sulvanite-type copper vanadium telluride by r²SCAN -> volume 26 Å³/atom
NaNbO3 (sodium niobate) [Amm2] by LDA -> volume 12 Å³/atom; vs lab value: NaNbO3 (Pbcm): volume = 11.89 Å³/atom (diffraction)
NiCu [P63/mmc] by GGA-PBEsol -> volume 11 Å³/atom
A15 trimolybdenum silicide by PET-OMAD-S (machine-learned potential) -> volume 14 Å³/atom; vs lab value: volume = 14.58 Å³/atom (diffraction)